Relaxed structures from a DFT study of Ru on Si's site in Si2CN4 (Aea2)

They can include metastable forms and reference structures, such as a clean host or a free molecule. Learned potentials proposed many of the starting structures, and made any amorphous part.

A periodic cell (C24N96RuSi47, charge -1, atomic moments summing to 0.9 μB), relaxed in r2SCAN with forces of up to 0.14 eV/Å left:
168
Lattice="0 -13.9259 0 0 0 -14.5487 10.9346 -6.963 -7.2743" pbc="T T T"
N 10.858 -8.292 -21.459
N 10.176 -17.007 -21.04
Si 7.662 -18.097 -19.387
Si 10.377 -16.721 -19.392
Si 8.749 -9.803 -19.424
N 8.352 -8.177 -19.212
C 8.187 -6.983 -19.171
C 10.924 -13.92 -19.065
N 8.009 -5.795 -19.061
N 10.714 -15.103 -19.01
N 7.535 -10.765 -18.657
N 10.262 -10.142 -18.662
N 8.867 -17.121 -18.629
Si 8.722 -16.755 -16.966
Si 7.695 -11.111 -16.979
Si 4.97 -9.781 -17
Si 10.419 -9.776 -16.99
Si 5.984 -4.139 -16.967
N 5.372 -8.155 -16.761
N 8.347 -15.129 -16.678
C 8.212 -13.932 -16.721
N 8.075 -12.734 -16.7
N 10.79 -8.15 -16.725
C 5.477 -6.955 -16.748
N 5.585 -5.755 -16.676
N 3.471 -10.148 -16.258
N 7.501 -17.718 -16.219
N 10.245 -17.109 -16.224
N 6.184 -10.745 -16.235
N 8.909 -10.134 -16.232
N 4.781 -3.142 -16.229
Si 4.93 -16.706 -14.553
Si 6.021 -11.075 -14.554
Si 3.294 -9.77 -14.583
Si 8.755 -9.772 -14.556
Si 7.652 -18.064 -14.546
Si 10.398 -16.752 -14.55
Ru 0.38 -11.468 -14.536
Si 2.237 -4.14 -14.545
N 2.995 -8.111 -14.415
C 2.842 -6.922 -14.365
N 5.33 -15.087 -14.292
N 10.771 -15.121 -14.293
C 5.479 -13.891 -14.315
C 10.929 -13.927 -14.325
N 5.634 -12.697 -14.277
N 8.378 -8.148 -14.289
C 8.197 -6.956 -14.308
N 8.016 -5.765 -14.267
N 2.717 -5.725 -14.26
N 6.138 -17.688 -13.807
N 8.877 -17.1 -13.81
N 2.12 -10.68 -13.806
N 7.546 -10.746 -13.808
N 4.83 -10.082 -13.817
N 10.266 -10.129 -13.8
N 0.702 -3.89 -13.803
N 3.41 -3.105 -13.801
Si 2.198 -11.048 -12.172
Si 8.722 -16.739 -12.136
Si 7.684 -11.095 -12.13
Si 4.946 -9.76 -12.134
Si 10.422 -9.779 -12.119
Si 0.553 -4.162 -12.116
Si 5.981 -4.123 -12.135
Si 3.264 -2.766 -12.119
N 8.32 -15.114 -11.896
C 2.717 -13.885 -11.876
C 8.189 -13.918 -11.901
N 2.519 -12.699 -11.884
N 8.053 -12.72 -11.85
C 5.448 -6.939 -11.888
N 5.577 -5.741 -11.88
N 2.914 -15.076 -11.797
N 10.805 -8.158 -11.846
N 5.316 -8.136 -11.832
N 0.195 -5.768 -11.762
N 7.498 -17.701 -11.39
N 10.239 -17.073 -11.398
N 0.685 -10.713 -11.385
N 6.167 -10.732 -11.388
N 3.443 -10.136 -11.368
N 8.903 -10.132 -11.377
N 2.061 -3.761 -11.377
N 4.78 -3.146 -11.376
Si 7.64 -18.111 -9.722
Si 10.365 -16.753 -9.698
Si 4.938 -16.738 -9.696
Si 0.538 -11.091 -9.718
Si 6.003 -11.105 -9.718
Si 3.278 -9.776 -9.702
Si 8.754 -9.809 -9.69
Si 2.214 -4.134 -9.707
N 7.888 -5.847 -9.58
C 0.016 -13.917 -9.487
C 5.464 -13.924 -9.473
C 10.894 -13.935 -9.466
N 0.177 -12.724 -9.458
N 5.606 -12.727 -9.471
C 2.752 -6.953 -9.463
C 8.166 -7.012 -9.493
N 5.317 -15.118 -9.412
N 10.548 -15.085 -9.441
N 8.424 -8.186 -9.367
N 2.912 -8.147 -9.424
N 2.593 -5.758 -9.439
N 6.136 -17.727 -8.953
N 8.865 -17.191 -8.957
N 7.517 -10.773 -8.963
N 2.049 -10.733 -8.952
N 4.793 -10.14 -8.954
N 0.699 -3.779 -8.955
N 10.254 -10.217 -8.95
N 3.421 -3.163 -8.949
N 10.059 -19.954 -7.333
Si 8.692 -16.791 -7.286
Si 7.672 -11.157 -7.291
Si 2.198 -11.099 -7.277
Si 10.426 -9.872 -7.268
Si 4.951 -9.798 -7.278
Si 5.98 -4.164 -7.276
Si 0.537 -4.143 -7.282
Si 3.265 -2.814 -7.274
C 10.439 -7.161 -7.152
N 8.161 -15.186 -7.114
C 8.099 -13.985 -7.104
N 2.884 -15.118 -7
C 2.727 -13.923 -7.042
N 8.023 -12.782 -7.036
N 2.569 -12.729 -7.024
N 5.331 -8.179 -6.996
C 5.448 -6.98 -7.042
N 0.152 -5.768 -7.024
N 5.555 -5.78 -7.025
N 7.486 -17.768 -6.516
N 6.162 -10.78 -6.538
N 0.688 -10.743 -6.52
N 8.9 -10.222 -6.534
N 3.43 -10.143 -6.539
N 2.052 -3.793 -6.532
N 4.776 -3.175 -6.527
Si 4.939 -16.751 -4.851
Si 6.019 -11.118 -4.857
Si 3.282 -9.795 -4.86
Si 2.214 -4.153 -4.856
Si 0.534 -11.095 -4.835
N 5.319 -15.127 -4.587
C 0.009 -13.922 -4.606
C 5.477 -13.933 -4.611
N 0.148 -12.726 -4.586
N 5.632 -12.738 -4.572
N 2.893 -8.17 -4.587
C 2.749 -6.973 -4.625
N 2.607 -5.776 -4.607
N 6.14 -17.725 -4.097
N 2.081 -10.782 -4.126
N 4.808 -10.135 -4.128
N 0.699 -3.803 -4.105
N 3.42 -3.173 -4.106
Si 2.206 -11.078 -2.423
Si 0.563 -4.174 -2.426
Si 3.265 -2.794 -2.432
N 2.9 -15.089 -2.207
C 2.697 -13.902 -2.152
N 0.298 -5.813 -2.166
N 2.485 -12.719 -2.041
N 0.713 -10.667 -1.776
N 2.061 -3.761 -1.672

A periodic cell (C12N48RuSi23, charge -1, atomic moments summing to 0.9 μB), relaxed in r2SCAN with forces of up to 0.19 eV/Å left:
84
Lattice="10.9346 0 0 5.4673 -6.963 -7.2743 5.4673 6.963 -7.2743" pbc="T T T"
C 16.408 0.04 -14.33
N 19.3 -1.174 -11.885
C 19.164 0.024 -11.925
C 13.633 0.074 -11.871
N 19.029 1.224 -11.908
N 13.386 1.253 -11.863
N 13.883 -1.106 -11.811
Si 7.727 -4.179 -9.767
Si 13.162 -4.126 -9.701
Si 15.91 -2.862 -9.703
Si 10.421 -2.807 -9.73
Si 16.926 2.776 -9.705
Si 11.429 2.86 -9.711
Si 8.673 4.159 -9.65
Si 14.21 4.151 -9.678
N 10.761 -1.164 -9.528
C 10.921 0.029 -9.517
C 16.403 -0.045 -9.453
N 16.576 1.148 -9.478
N 11.079 1.224 -9.454
N 16.224 -1.23 -9.366
N 17.141 -3.856 -9.129
N 11.653 -3.74 -8.953
N 8.924 -3.199 -8.983
N 12.946 3.218 -8.959
N 14.406 -3.232 -8.92
N 7.494 3.128 -8.93
N 15.709 3.723 -8.942
N 10.21 3.808 -8.939
N 6.016 -6.164 -7.609
Si 11.472 -4.097 -7.276
Si 8.737 -2.807 -7.319
Si 14.144 -2.699 -7.29
N 13.439 -1.153 -7.344
Si 7.686 2.797 -7.25
Si 13.094 2.852 -7.282
Si 15.892 4.029 -7.258
Si 10.37 4.188 -7.273
Ru 5.791 -4.278 -7.228
N 8.464 -1.143 -7.181
C 13.467 0.042 -7.185
C 5.727 6.667 -7.232
C 8.332 0.043 -7.081
N 11.113 -5.731 -7.023
N 13.472 1.233 -6.992
N 10.779 5.809 -7.03
N 8.236 1.239 -6.93
N 5.468 5.547 -6.806
N 14.343 3.779 -6.551
N 7.54 -3.667 -6.497
N 12.979 -3.737 -6.52
N 10.251 -3.142 -6.527
N 6.137 2.992 -6.528
N 11.584 3.213 -6.535
N 8.841 3.874 -6.528
N 15.614 -2.762 -6.446
Si 7.624 -4.057 -4.861
Si 13.135 -4.113 -4.853
Si 11.462 2.847 -4.854
Si 14.214 4.16 -4.885
Si 10.395 -2.806 -4.844
Si 4.864 -2.673 -4.774
Si 6.029 2.813 -4.831
Si 8.735 4.227 -4.846
N 10.794 -1.182 -4.572
C 10.936 0.017 -4.617
N 11.078 1.214 -4.608
C 5.462 0.043 -4.351
N 5.752 1.202 -4.447
N 5.186 -1.119 -4.171
N 13.004 3.187 -4.164
N 11.604 -3.804 -4.105
N 6.095 -3.717 -4.114
N 8.878 -3.141 -4.081
N 7.53 3.247 -4.094
N 4.789 3.782 -4.128
N 10.25 3.836 -4.128
N 3.358 -3.131 -4.049
N 2.804 1.176 -2.396
C 2.777 -0.015 -2.224
C 8.238 0.008 -2.178
N 8.01 1.189 -2.221
N 8.46 -1.175 -2.081
N 2.769 -1.209 -2.016

A periodic cell (C12N48RuSi23, charge +3, net moment 1 μB), relaxed in HSE06 with forces of up to 0.28 eV/Å left:
84
Lattice="10.9346 0 0 5.4673 -6.963 -7.2743 5.4673 6.963 -7.2743" pbc="T T T"
C 16.419 -0.009 -14.307
C 13.673 -0.024 -11.962
N 13.52 1.169 -12.041
N 13.811 -1.204 -11.859
N 19.268 -1.173 -11.877
C 19.152 0.021 -11.895
N 19.046 1.216 -11.868
Si 7.766 -4.204 -9.752
Si 15.804 -2.724 -9.757
Si 13.136 -4.179 -9.709
Si 10.442 -2.796 -9.712
Si 11.477 2.804 -9.67
Si 16.981 2.816 -9.72
Si 8.753 4.144 -9.679
Si 14.227 4.149 -9.688
N 16.691 1.164 -9.487
N 10.691 -1.172 -9.362
C 10.935 0.001 -9.416
C 16.452 0.002 -9.438
N 11.178 1.172 -9.413
N 16.203 -1.174 -9.318
N 17.143 -3.667 -8.994
N 8.926 -3.24 -8.963
N 11.65 -3.758 -8.945
N 14.388 -3.231 -8.944
N 7.534 3.187 -8.943
N 12.989 3.213 -8.949
N 15.727 3.705 -8.947
N 10.263 3.784 -8.948
N 16.136 -5.866 -7.344
Ru 5.942 -4.216 -7.302
Si 11.488 -4.176 -7.283
Si 8.819 -2.775 -7.326
Si 14.12 -2.764 -7.312
Si 7.703 2.792 -7.277
Si 13.137 2.846 -7.275
Si 15.886 3.992 -7.276
Si 10.418 4.15 -7.268
C 16.266 6.84 -7.187
C 8.189 -0.031 -7.052
C 13.698 0.04 -7.056
N 11.16 -5.792 -7.014
N 8.294 -1.233 -7.019
N 13.865 -1.153 -7.039
N 8.076 1.153 -7.047
N 13.535 1.218 -7.029
N 5.377 5.676 -7.036
N 10.734 5.778 -7.001
N 7.515 -3.75 -6.518
N 12.998 -3.767 -6.523
N 10.252 -3.217 -6.526
N 15.693 -3.114 -6.482
N 6.185 3.106 -6.513
N 11.636 3.185 -6.518
N 8.903 3.763 -6.528
N 14.376 3.784 -6.519
Si 10.428 -2.808 -4.857
Si 11.477 2.807 -4.854
Si 8.733 4.127 -4.866
Si 7.702 -4.17 -4.77
Si 13.164 -4.133 -4.848
Si 6.01 2.816 -4.827
Si 14.214 4.177 -4.848
Si 4.968 -2.773 -4.738
N 10.765 -1.173 -4.659
N 5.437 -1.188 -4.587
C 5.498 0.016 -4.586
C 10.931 0.013 -4.62
N 5.565 1.205 -4.54
N 11.092 1.2 -4.526
N 6.159 -3.831 -4.102
N 11.65 -3.764 -4.107
N 8.912 -3.183 -4.094
N 3.434 -3.139 -4.091
N 7.534 3.154 -4.103
N 13.013 3.156 -4.11
N 4.806 3.826 -4.112
N 10.264 3.808 -4.117
C 8.246 -0.01 -2.174
N 7.975 1.155 -2.165
N 2.93 -1.171 -2.145
N 8.534 -1.173 -2.121
C 2.658 -0.016 -2.11
N 2.358 1.157 -2.001

A periodic cell (C12N48RuSi23, charge +2), relaxed in HSE06 with forces of up to 0.14 eV/Å left:
84
Lattice="10.9346 0 0 5.4673 -6.963 -7.2743 5.4673 6.963 -7.2743" pbc="T T T"
C 16.428 0.001 -14.31
N 13.457 1.16 -12.042
N 19.259 -1.183 -11.886
C 13.668 -0.018 -11.925
C 19.146 0.012 -11.895
N 19.043 1.206 -11.861
N 13.862 -1.189 -11.784
Si 7.764 -4.181 -9.725
Si 13.134 -4.181 -9.709
Si 10.445 -2.791 -9.712
Si 15.825 -2.775 -9.728
Si 11.464 2.82 -9.69
Si 16.97 2.791 -9.71
Si 8.737 4.145 -9.678
Si 14.216 4.136 -9.69
C 10.942 0.011 -9.453
N 16.677 1.14 -9.475
N 11.111 1.196 -9.452
N 10.773 -1.174 -9.4
C 16.459 -0.029 -9.434
N 16.238 -1.21 -9.328
N 17.137 -3.734 -8.979
N 8.919 -3.176 -8.964
N 12.976 3.199 -8.953
N 11.641 -3.772 -8.947
N 14.378 -3.238 -8.943
N 7.521 3.186 -8.937
N 15.716 3.695 -8.946
N 10.254 3.795 -8.947
N 16.079 -5.865 -7.294
Si 11.472 -4.159 -7.278
Si 14.118 -2.759 -7.312
Si 8.798 -2.732 -7.314
Si 7.705 2.832 -7.265
Si 13.125 2.833 -7.277
Si 15.87 3.997 -7.278
Si 10.424 4.161 -7.268
Ru 5.92 -4.229 -7.246
C 16.225 6.843 -7.153
N 13.679 -1.168 -7.113
C 13.616 0.03 -7.09
N 11.087 -5.77 -7.003
N 8.351 -1.16 -7.02
C 8.243 0.037 -7.036
N 8.132 1.223 -7.001
N 13.546 1.22 -7.025
N 5.354 5.676 -7.029
N 10.832 5.774 -7.015
N 12.99 -3.784 -6.525
N 7.535 -3.708 -6.525
N 10.251 -3.179 -6.526
N 15.662 -3.029 -6.488
N 6.178 3.125 -6.513
N 11.62 3.166 -6.513
N 8.898 3.829 -6.524
N 14.362 3.777 -6.52
Si 7.694 -4.163 -4.811
Si 13.155 -4.144 -4.849
Si 4.937 -2.769 -4.763
Si 10.425 -2.82 -4.848
Si 6.01 2.822 -4.829
Si 11.48 2.797 -4.841
Si 8.742 4.148 -4.846
Si 14.206 4.165 -4.848
N 10.779 -1.191 -4.606
C 5.471 0.023 -4.56
C 10.942 -0.004 -4.593
N 5.361 -1.174 -4.518
N 5.58 1.211 -4.549
N 11.104 1.184 -4.52
N 6.157 -3.802 -4.118
N 11.638 -3.794 -4.102
N 3.415 -3.151 -4.083
N 8.907 -3.195 -4.095
N 7.53 3.173 -4.102
N 13.011 3.155 -4.099
N 4.797 3.822 -4.112
N 10.265 3.789 -4.105
C 8.232 -0.022 -2.191
N 7.973 1.146 -2.208
N 2.903 -1.177 -2.15
N 8.505 -1.188 -2.118
C 2.698 -0.006 -2.118
N 2.468 1.177 -2.012

A periodic cell (C12N48RuSi23, charge +1, net moment 1 μB), relaxed in HSE06 with forces of up to 0.20 eV/Å left:
84
Lattice="10.9346 0 0 5.4673 -6.963 -7.2743 5.4673 6.963 -7.2743" pbc="T T T"
C 16.418 0.006 -14.318
N 19.295 -1.186 -11.892
C 13.671 -0.008 -11.901
C 19.156 0.006 -11.902
N 13.495 1.18 -11.919
N 19.022 1.198 -11.868
N 13.835 -1.191 -11.842
Si 7.736 -4.154 -9.718
Si 13.148 -4.177 -9.708
Si 10.447 -2.804 -9.713
Si 15.849 -2.784 -9.716
Si 11.475 2.817 -9.703
Si 16.976 2.799 -9.714
Si 14.229 4.136 -9.688
Si 8.748 4.156 -9.685
C 10.955 0.006 -9.466
C 16.427 -0.008 -9.455
N 16.699 1.154 -9.474
N 10.79 -1.18 -9.434
N 16.153 -1.174 -9.378
N 11.119 1.192 -9.447
N 11.649 -3.779 -8.951
N 17.143 -3.715 -8.999
N 8.932 -3.182 -8.966
N 12.984 3.195 -8.957
N 10.264 3.789 -8.951
N 14.384 -3.24 -8.941
N 7.53 3.201 -8.942
N 15.729 3.702 -8.947
N 16.04 -5.921 -7.25
Si 11.476 -4.15 -7.278
Si 8.775 -2.787 -7.305
Si 14.138 -2.77 -7.306
Si 7.719 2.805 -7.279
Si 13.141 2.829 -7.282
Si 15.898 3.998 -7.276
Si 10.424 4.157 -7.275
Ru 5.89 -4.276 -7.244
N 13.663 -1.178 -7.118
C 8.25 0.003 -7.066
C 13.609 0.02 -7.093
C 16.23 6.803 -7.127
N 11.082 -5.766 -7.012
N 8.332 -1.194 -7.034
N 8.17 1.196 -7.048
N 13.545 1.212 -7.025
N 5.414 5.634 -6.988
N 10.815 5.779 -7.026
N 7.557 -3.775 -6.532
N 12.994 -3.789 -6.526
N 10.262 -3.17 -6.527
N 15.67 -3.023 -6.492
N 6.19 3.078 -6.521
N 11.637 3.183 -6.524
N 8.903 3.81 -6.527
N 14.379 3.769 -6.527
Si 13.157 -4.144 -4.851
Si 10.425 -2.807 -4.851
Si 8.751 4.148 -4.851
Si 14.225 4.154 -4.855
Si 7.698 -4.147 -4.829
Si 4.94 -2.77 -4.784
Si 6.025 2.807 -4.832
Si 11.487 2.816 -4.85
N 10.788 -1.179 -4.6
C 10.948 0.009 -4.606
N 11.107 1.198 -4.557
N 5.354 -1.177 -4.481
C 5.481 0.016 -4.53
N 5.607 1.203 -4.52
N 6.159 -3.798 -4.123
N 11.642 -3.782 -4.107
N 3.423 -3.161 -4.086
N 8.909 -3.176 -4.095
N 7.542 3.17 -4.104
N 13.017 3.163 -4.111
N 4.815 3.811 -4.117
N 10.274 3.802 -4.108
N 2.934 -1.166 -2.166
C 8.24 -0.023 -2.183
N 7.99 1.146 -2.216
N 8.498 -1.192 -2.098
C 2.72 0.007 -2.143
N 2.486 1.186 -2.053

A periodic cell (C12N48RuSi23), relaxed in HSE06 with forces of up to 0.21 eV/Å left:
84
Lattice="10.9346 0 0 5.4673 -6.963 -7.2743 5.4673 6.963 -7.2743" pbc="T T T"
C 10.782 -0.198 -14.293
C 16.402 0.012 -14.325
N 13.805 -1.181 -11.897
N 19.34 -1.179 -11.917
C 13.66 0.01 -11.88
C 19.157 0.007 -11.906
N 13.506 1.197 -11.811
N 18.97 1.189 -11.847
Si 13.166 -4.171 -9.706
Si 7.711 -4.125 -9.72
Si 10.452 -2.813 -9.717
Si 15.863 -2.779 -9.719
Si 11.478 2.823 -9.71
Si 16.982 2.807 -9.719
Si 14.232 4.13 -9.689
Si 8.75 4.166 -9.689
N 10.798 -1.18 -9.463
C 10.955 0.007 -9.481
C 16.392 0.015 -9.475
N 16.721 1.165 -9.468
N 16.055 -1.132 -9.43
N 11.109 1.196 -9.449
N 11.663 -3.777 -8.954
N 17.154 -3.66 -9.033
N 8.951 -3.204 -8.971
N 12.988 3.186 -8.955
N 15.732 3.702 -8.951
N 10.267 3.793 -8.952
N 14.394 -3.241 -8.935
N 7.534 3.206 -8.942
Ru 5.837 -4.31 -7.274
Si 11.476 -4.139 -7.279
Si 8.747 -2.846 -7.298
Si 14.151 -2.776 -7.293
Si 7.728 2.775 -7.286
Si 13.149 2.826 -7.281
Si 15.924 3.999 -7.278
Si 10.421 4.157 -7.278
N 8.317 -1.223 -7.077
N 13.613 -1.187 -7.139
C 8.262 -0.026 -7.101
C 13.584 0.011 -7.1
N 8.214 1.173 -7.079
N 16.01 -5.973 -6.996
N 11.074 -5.761 -7.032
N 13.54 1.205 -7.016
N 5.506 5.588 -6.977
N 10.792 5.785 -7.02
N 7.578 -3.833 -6.529
N 12.994 -3.798 -6.525
N 10.271 -3.154 -6.532
N 15.67 -2.988 -6.49
N 6.192 3.024 -6.531
N 11.645 3.197 -6.529
N 8.903 3.794 -6.535
N 14.394 3.764 -6.537
Si 7.692 -4.134 -4.851
Si 10.419 -2.794 -4.855
Si 11.489 2.84 -4.851
Si 8.749 4.164 -4.864
Si 14.244 4.15 -4.868
Si 13.156 -4.141 -4.85
Si 4.944 -2.767 -4.803
Si 6.041 2.794 -4.835
N 10.785 -1.162 -4.599
C 10.942 0.027 -4.616
N 11.096 1.217 -4.582
C 5.485 0.014 -4.485
N 5.651 1.198 -4.473
N 5.316 -1.17 -4.427
N 6.165 -3.774 -4.114
N 11.642 -3.762 -4.109
N 3.429 -3.172 -4.085
N 8.91 -3.164 -4.094
N 7.553 3.177 -4.104
N 13.028 3.173 -4.129
N 4.829 3.8 -4.125
N 10.272 3.831 -4.124
N 2.936 -1.157 -2.177
C 2.705 0.017 -2.164
C 8.247 -0.023 -2.179
N 8.027 1.152 -2.216
N 8.471 -1.2 -2.093
N 2.455 1.191 -2.093

A periodic cell (C12N48RuSi23, charge -1, net moment 1 μB), relaxed in HSE06 with forces of up to 0.23 eV/Å left:
84
Lattice="10.9346 0 0 5.4673 -6.963 -7.2743 5.4673 6.963 -7.2743" pbc="T T T"
C 16.376 0.03 -14.328
C 10.907 -0.23 -13.887
N 10.928 0.896 -13.485
N 13.728 -1.178 -11.91
N 19.329 -1.191 -11.942
C 19.137 -0.006 -11.927
N 18.931 1.174 -11.866
C 13.648 0.02 -11.844
N 13.571 1.212 -11.725
Si 13.155 -4.157 -9.719
Si 7.649 -4.077 -9.714
Si 10.433 -2.81 -9.734
Si 15.846 -2.744 -9.733
Si 11.469 2.842 -9.714
Si 16.975 2.83 -9.725
Si 14.222 4.13 -9.7
Si 8.749 4.201 -9.711
N 10.783 -1.168 -9.5
N 15.944 -1.064 -9.522
C 10.931 0.023 -9.499
C 16.359 0.057 -9.507
N 11.075 1.214 -9.445
N 16.772 1.184 -9.446
N 17.134 -3.565 -9.061
N 11.649 -3.767 -8.971
N 8.943 -3.202 -8.979
N 14.369 -3.216 -8.961
N 12.98 3.189 -8.953
N 7.523 3.259 -8.956
N 15.714 3.704 -8.957
N 10.259 3.824 -8.958
Ru 5.928 -4.485 -7.307
Si 11.473 -4.117 -7.291
Si 8.743 -2.845 -7.299
Si 14.213 -2.826 -7.288
Si 7.702 2.798 -7.307
Si 13.121 2.806 -7.284
Si 15.904 4.034 -7.282
Si 10.397 4.172 -7.28
N 11.064 -5.745 -7.051
N 8.361 -1.199 -7.096
N 13.748 -1.207 -7.073
C 8.264 -0.007 -7.128
C 13.593 -0.022 -7.082
N 8.182 1.192 -7.115
N 13.426 1.167 -7.044
N 5.453 5.593 -7.033
N 10.754 5.804 -7.012
N 7.625 -3.842 -6.516
N 12.99 -3.804 -6.544
N 10.286 -3.12 -6.543
N 15.69 -3.121 -6.518
N 6.169 3.021 -6.546
N 11.619 3.212 -6.535
N 14.377 3.719 -6.546
N 8.878 3.804 -6.545
Si 7.697 -4.139 -4.853
Si 13.16 -4.143 -4.867
Si 4.952 -2.827 -4.87
Si 10.422 -2.782 -4.861
Si 6.018 2.774 -4.853
Si 11.465 2.864 -4.853
Si 14.23 4.131 -4.888
Si 8.716 4.176 -4.876
N 5.289 -1.19 -4.551
N 10.793 -1.147 -4.591
C 10.924 0.046 -4.615
N 11.055 1.238 -4.591
C 5.465 -0.01 -4.543
N 5.632 1.179 -4.471
N 6.184 -3.753 -4.098
N 11.648 -3.751 -4.119
N 3.435 -3.182 -4.094
N 8.916 -3.148 -4.103
N 7.534 3.162 -4.123
N 13.019 3.159 -4.146
N 4.813 3.789 -4.137
N 10.245 3.864 -4.148
N 2.951 -1.103 -2.234
C 8.23 -0.015 -2.177
C 2.65 0.057 -2.159
N 8.031 1.168 -2.181
N 8.434 -1.195 -2.123
N 2.331 1.215 -2.029

A periodic cell (C12N48RuSi23, charge -2), relaxed in HSE06 with forces of up to 0.17 eV/Å left:
84
Lattice="10.9346 0 0 5.4673 -6.963 -7.2743 5.4673 6.963 -7.2743" pbc="T T T"
C 16.374 0.04 -14.331
C 10.954 -0.221 -13.735
N 11.128 0.85 -13.251
N 13.679 -1.178 -11.943
N 19.307 -1.214 -11.945
C 19.134 -0.023 -11.932
N 18.93 1.159 -11.869
C 13.651 0.022 -11.84
N 13.635 1.21 -11.677
Si 15.828 -2.678 -9.751
Si 13.163 -4.154 -9.721
Si 7.601 -4.053 -9.678
Si 10.43 -2.821 -9.734
Si 11.473 2.837 -9.71
Si 16.981 2.866 -9.722
Si 14.216 4.123 -9.697
Si 8.76 4.235 -9.721
N 15.818 -0.972 -9.61
N 10.775 -1.169 -9.526
C 10.914 0.023 -9.508
C 16.296 0.12 -9.539
N 11.043 1.215 -9.429
N 16.77 1.222 -9.424
N 17.14 -3.412 -9.089
N 11.655 -3.769 -8.971
N 8.956 -3.235 -8.968
N 14.36 -3.194 -8.983
N 7.533 3.294 -8.958
N 15.719 3.742 -8.955
N 10.27 3.848 -8.96
N 12.987 3.161 -8.943
Ru 6.042 -4.628 -7.427
Si 11.491 -4.106 -7.287
Si 8.752 -2.854 -7.285
Si 14.282 -2.882 -7.284
Si 7.698 2.814 -7.313
Si 13.119 2.763 -7.275
Si 15.89 4.083 -7.272
Si 10.408 4.176 -7.276
C 8.277 0.003 -7.155
N 11.053 -5.735 -7.061
N 8.408 -1.184 -7.128
N 13.819 -1.245 -7.051
C 13.606 -0.07 -7.071
N 8.167 1.203 -7.142
N 13.371 1.111 -7.044
N 5.306 5.663 -7.029
N 10.758 5.812 -7.006
N 6.172 3.062 -6.55
N 8.882 3.812 -6.557
N 7.668 -3.851 -6.5
N 13.012 -3.822 -6.546
N 15.732 -3.245 -6.532
N 10.319 -3.092 -6.547
N 11.62 3.203 -6.526
N 14.375 3.67 -6.534
Si 7.707 -4.16 -4.864
Si 13.179 -4.147 -4.865
Si 4.983 -2.885 -4.917
Si 10.425 -2.776 -4.86
Si 6.021 2.761 -4.866
Si 14.223 4.102 -4.882
Si 8.704 4.188 -4.891
Si 11.457 2.874 -4.833
N 5.31 -1.221 -4.619
N 10.784 -1.136 -4.574
C 5.48 -0.041 -4.605
C 10.897 0.059 -4.604
N 11.002 1.254 -4.582
N 5.641 1.153 -4.525
N 10.236 3.902 -4.168
N 6.212 -3.756 -4.079
N 11.661 -3.739 -4.123
N 3.459 -3.183 -4.093
N 8.927 -3.155 -4.094
N 13.025 3.12 -4.137
N 7.539 3.151 -4.13
N 4.813 3.767 -4.135
N 2.94 -1.062 -2.24
C 8.201 -0.022 -2.188
N 8.035 1.167 -2.182
N 8.363 -1.209 -2.145
C 2.572 0.077 -2.117
N 2.182 1.216 -1.952

A periodic cell (C12N48RuSi23, charge -3, net moment 1 μB), relaxed in HSE06 with forces of up to 0.15 eV/Å left:
84
Lattice="10.9346 0 0 5.4673 -6.963 -7.2743 5.4673 6.963 -7.2743" pbc="T T T"
C 16.42 0.022 -14.35
C 10.789 0.129 -14.292
N 13.938 -1.163 -11.855
N 19.443 -1.154 -11.867
C 13.67 0.012 -11.867
C 19.124 0.002 -11.865
N 13.413 1.178 -11.805
N 18.737 1.133 -11.744
Si 7.734 -4.163 -9.728
Si 13.201 -4.136 -9.716
Si 10.466 -2.811 -9.728
Si 16.934 2.795 -9.701
Si 11.494 2.859 -9.73
Si 8.738 4.119 -9.698
Si 14.233 4.121 -9.734
Si 15.982 -2.924 -9.648
N 10.868 -1.17 -9.525
N 16.332 -1.237 -9.466
C 10.979 0.024 -9.535
C 16.444 -0.045 -9.479
N 11.087 1.219 -9.492
N 16.545 1.159 -9.448
N 17.171 -3.931 -9.053
N 11.686 -3.765 -8.963
N 8.963 -3.171 -8.993
N 14.409 -3.195 -8.963
N 13.004 3.184 -8.955
N 15.732 3.776 -8.965
N 7.53 3.141 -8.95
N 10.265 3.788 -8.941
Si 11.502 -4.111 -7.283
Si 8.746 -2.849 -7.308
Si 14.252 -2.809 -7.271
Si 7.696 2.83 -7.268
Si 13.208 2.843 -7.279
Si 10.446 4.153 -7.275
Si 15.968 4.303 -7.307
Ru 5.884 -4.933 -7.187
N 13.614 -1.186 -7.212
N 5.585 5.832 -7.181
N 11.067 -5.748 -7.071
N 8.454 -1.162 -7.123
C 8.257 0.015 -7.072
C 13.601 0.007 -7.132
N 8.076 1.203 -6.974
N 13.57 1.21 -7.015
N 10.834 5.79 -7.036
N 7.626 -3.831 -6.581
N 10.309 -3.119 -6.553
N 14.421 3.837 -6.566
N 15.368 -6.04 -6.548
N 13.007 -3.8 -6.524
N 15.701 -2.963 -6.511
N 6.19 3.199 -6.544
N 11.678 3.2 -6.533
N 8.935 3.798 -6.524
Si 7.626 -4.144 -4.952
Si 13.145 -4.178 -4.851
Si 4.915 -2.787 -4.886
Si 10.404 -2.822 -4.86
Si 6.057 2.824 -4.883
Si 14.281 4.17 -4.892
Si 11.541 2.834 -4.847
Si 8.802 4.168 -4.84
N 11.207 1.178 -4.652
N 10.715 -1.169 -4.579
C 5.447 0.019 -4.55
C 10.963 0.004 -4.634
N 5.741 1.183 -4.64
N 5.152 -1.133 -4.405
N 13.073 3.198 -4.152
N 11.635 -3.758 -4.098
N 6.185 -3.675 -4.094
N 3.439 -3.261 -4.069
N 8.903 -3.226 -4.124
N 7.566 3.2 -4.118
N 4.846 3.778 -4.123
N 10.306 3.773 -4.104
C 2.834 -0.02 -2.271
N 2.824 1.176 -2.34
N 2.873 -1.22 -2.179
N 8.363 -1.204 -2.228
C 8.216 -0.014 -2.249
N 8.039 1.171 -2.247
